Calculated properties

* KBiHf2O6 (I-42m, tetragonal): PBEsol computed smallest direct gap 2.444 eV
* AgNbO3 (P4/mbm, tetragonal), under biaxial strain of +2% in the (001) plane, other dimensions fixed: LDA computed smallest direct gap 0.878 eV; vs lab value: unstrained AgNbO3 (Pbcm): band gap = 2.8 eV (polycrystal, UV-vis absorption)
* Ag2CO3 (P21/m), +3.6% shear strain between [100] and [010]: HSE06@PBE computed smallest direct gap 2.587 eV
* RbYOSe (Pmm2, orthorhombic): PBEsol computed smallest direct gap 0.765 eV
* rutile TiO2 (P42/mnm), -2% biaxial strain in the (001) plane: HSEsol computed smallest direct gap 3.306 eV; vs lab value: unstrained TiO2 (rutile, P42/mnm): smallest direct gap = 3.2 eV
* Ba2ZrSnO6 (P4/mmm, tetragonal), constrained to the Pb2ZrSnO6 lattice: HSE06@PBE computed smallest direct gap 4.756 eV; vs lab value: unstrained BaZr0.5Sn0.5O3 (alloy, Pm-3m): band gap = 4.2 eV (UV-vis diffuse reflectance at room temperature)
* ScAl2N3 (P3m1, trigonal): PBEsol0 computed smallest direct gap 4.928 eV
* chalcopyrite ZnSiAs2 (I-42d, tetragonal): HSE06@PBE computed smallest direct gap 1.755 eV; vs lab value: smallest direct gap = 2.12 eV (chalcopyrite, 300 K, A transition, pseudodirect material)
* Cd2Ta2O7 (Fd-3m), +3% uniaxial strain along [110], other dimensions held: PBEsol computed smallest direct gap 2.206 eV
* YSc3AlN5 (Cm, monoclinic), under biaxial strain of +1% in the (010) plane: WC computed smallest direct gap 0.857 eV
* HfSnS2Se2 (P3m1, trigonal): GW (G0W0@PBE) computed smallest direct gap 1.963 eV
* ZnSiP2 (I-42d, tetragonal), constrained to the ZnGeP2 lattice: HSEsol computed smallest direct gap 2.184 eV; vs lab value: unstrained ZnSiP2 (chalcopyrite, I-42d): smallest direct gap = 2.98 eV (A transition, pseudodirect material)
* LiBSe2 (P3m1): TASK computed smallest direct gap 0.923 eV
* ordered W0.75Mo0.25Se2 (P-6m2, hexagonal): PBEsol computed smallest direct gap 1.281 eV
* ordered WS1.75Se0.25 (P3m1, trigonal), [11-20] axis strained uniaxially by -1%: optB88-vdW computed smallest direct gap 1.340 eV
* ordered Mg0.8Zn0.2O (I4/mmm, tetragonal): PW91 computed smallest direct gap 3.707 eV
* Cd5ZnS5Se (P3m1), at 0.5 GPa: PBEsol computed smallest direct gap 0.608 eV
* GaAl2P3 (Imm2, orthorhombic): PW91 computed smallest direct gap 1.921 eV
* Sr2SnTiO6 (P4/mmm, tetragonal): HSE06 computed smallest direct gap 3.791 eV
* Pb2SnTiO6 (R3m): r²SCAN0 computed smallest direct gap 5.167 eV
* ordered Si0.5Ge0.5 (P3m1, trigonal), under biaxial strain of +2% in the (10-10) plane: rVV10 computed smallest direct gap 0.213 eV
* calcite-type GaBO3: HSE06@PBE computed smallest direct gap 6.120 eV
* ordered Ga0.5Al0.5As (Cm, monoclinic), [100] axis strained uniaxially by -0.75%: HSE06@PBE computed smallest direct gap 1.797 eV
* ordered Sn0.5Si0.5O2 (Pnc2, orthorhombic): GW (G0W0@PBE) computed smallest direct gap 4.406 eV